Simulation summary

formula  symmetry  system  lab value  functional  remark  result
HfZrSi4N8  Pm  -  -  HSE06  -  computed smallest direct gap 3.381 eV
FeMnNiPt  Pmmm  -  -  SCAN  not the ground state  density of states within about 0.2 eV of the Fermi level 0.817 states/eV per atom; mean Fermi velocity 3.769 10⁵ m/s; spin polarisation near the Fermi level -49.25 %; largest spin moment on one atom 3.559 μB
Sc5AlN6  C2/m  -  -  r2SCAN  -  volume 11.0 Å³/atom
HfNb4C5  R-3m  -  -  MACE-MPA-0 (machine-learned potential)  without LO-TO splitting  highest zone-center phonon frequency 664 cm-1
Ca2ZnP2  I4/mmm  -  -  PBEsol  doubtful: the gap is so narrow that the bands may be inverted  hole mass (harmonic mean over directions) 0.384 m_e
CdLa<sub>2</sub>S<sub>4</sub>  Fd-3m  fixed Lu<sub>2</sub>CdS<sub>4</sub> cell  -  PBE  -  mean distance to the nearest neighbour 2.531 Å; mean distance from the La site to its 6 nearest neighbours 2.758 Å
L11 CuPt  R-3m  fixed NiPt cell  -  PBEsol  -  resistivity times mean free path, ρλ (along c) 14.68 10⁻¹⁶ Ω m²
Ge<sub>8</sub>SSe<sub>5</sub>Te<sub>2</sub>  Pm  -  -  rev-vdW-DF2  -  hole mass (harmonic mean over directions) 0.362 m_e
F<sub>6</sub>MgPb  P4/mmm  at 1.5 GPa  F6MgPb (R-3) at ambient pressure: volume 13.88 Å³/atom (diffraction)  PBEsol  -  volume 17.5 Å³/atom
Si3Ge5  Pmm2  +1.5% biaxial strain in the (100) plane, other dimensions held  -  PBEsol  -  energy relative to the unstrained cell 5.736 meV/atom; mean in-plane stress, positive in tension 2.755 GPa
BGa<sub>2</sub>P<sub>3</sub>  Imm2  biaxially strained by +3% in the (001) plane, cell otherwise fixed  -  PBEsol+D3(BJ)  -  mean electron effective mass 0.33 m_e
Na2YAuBr6  Fm-3m  -  -  PET-MAD-S 1.6 (machine-learned potential)  -  formation energy -1.45 eV/atom
L12 Rh<sub>3</sub>V  -  -  volume 13.55 Å³/atom (diffraction)  r2SCAN  -  volume 13.4 Å³/atom
GeSi  R-3m  -  -  PET-MAD-S 1.6 (machine-learned potential)  -  lowest optical phonon at the zone centre (negative if imaginary) 91.00 cm⁻¹
C<sub>2</sub>Cd<sub>2</sub>W  Imm2  -  -  PBEsol  -  volume 18.4 Å³/atom
Cr<sub>3</sub>NPt  Pm-3m  -  -  PBE  -  net magnetic moment 0.28 μB/atom
B6N5P  P-62m  -  -  rev-vdW-DF2  -  lattice constant a 4.573 Å; lattice constant c 6.660 Å; density 2.284 g/cm³; mean distance to the nearest neighbour 1.500 Å
AlIrRuTi  P4mm  at 6 GPa  -  PBEsol  -  computed band gap 0.00 eV
MnTe  Cmcm  (001) plane strained biaxially by +1.5%  unstrained MnTe (P63/mmc): volume 24.89 Å³/atom (diffraction)  CHGNet 0.3.0 (machine-learned potential)  doubtful  volume 23.0 Å³/atom
C<sub>7</sub>Ta<sub>5</sub>W<sub>2</sub>  R-3m  +1% axial strain in the [1-100] direction  -  PET-OMat-S (machine-learned potential)  -  volume 11.1 Å³/atom
Nb<sub>3</sub>Se<sub>8</sub>Ta  P2/m  -0.75% axial strain in the [100] direction  -  PBEsol  -  longest distance from Nb to its first shell of neighbours 2.601 Å
O<sub>6</sub>Pb<sub>2</sub>TiZr  Imm2  [010]–[001] shear strain: +4.5%  -  PBE  -  mean electron effective mass 1.05 m_e
Zn4Te3Se  P-43m  -  -  PBEsol  doubtful  static dielectric constant 11.6
Mg2SiO4  Fd-3m  -2.4% uniaxial strain along [110], other dimensions held  -  rigid-ion Morse (force field)  -  energy relative to the unstrained cell 5.871 meV/atom; uniaxial stress, positive in tension -8.335 GPa
LaSr  Pm-3m  -  -  AM05  -  volume 42.2 Å³/atom
VS2  -  sheet  -  PBE  -  spin polarisation near the Fermi level -0.53 %
Si<sub>2</sub>TaTi  Immm  (010) plane strained biaxially by +3%  -  PBE  -  volume 15.7 Å³/atom
Al<sub>5</sub>As<sub>6</sub>Ga<sub>2</sub>InSb<sub>2</sub>  Pm  -  -  PET-MAD-S 1.6 (machine-learned potential)  -  shear modulus (Hill average) 34.56 GPa; Young's modulus (Hill average) 87.20 GPa; Poisson's ratio (Hill average) 0.261; Vickers hardness (empirical estimate) 5.219 GPa; longitudinal speed of sound in a polycrystal 4.886 km/s; transverse speed of sound in a polycrystal 2.777 km/s
GaIn<sub>2</sub>N<sub>3</sub>  P-3m1  biaxially strained by +2.25% in the (10-10) plane, cell otherwise fixed  -  PBE0@PBE  -  computed band gap 1.82 eV
Ga<sub>4</sub>SSe<sub>3</sub>  P3m1  -  -  PBE+D3(BJ)  -  formation energy -0.59 eV/atom
tetragonal O<sub>3</sub>SrZr  I4/mcm  -  O3SrZr (Pnma): volume 13.79 Å³/atom (diffraction)  SevenNet-0 (machine-learned potential)  -  volume 14.4 Å³/atom
SnGe2O6  C222  -  -  MACE-MPA-0 (machine-learned potential)  -  volume 18.7 Å³/atom